Pb6LaO7Br (Cmcm): calculated and measured properties

Volume. Calculations give 20.83 Å³/atom with r²SCAN+rVV10. Experiment gives 21.02 Å³/atom (293 K, diffraction).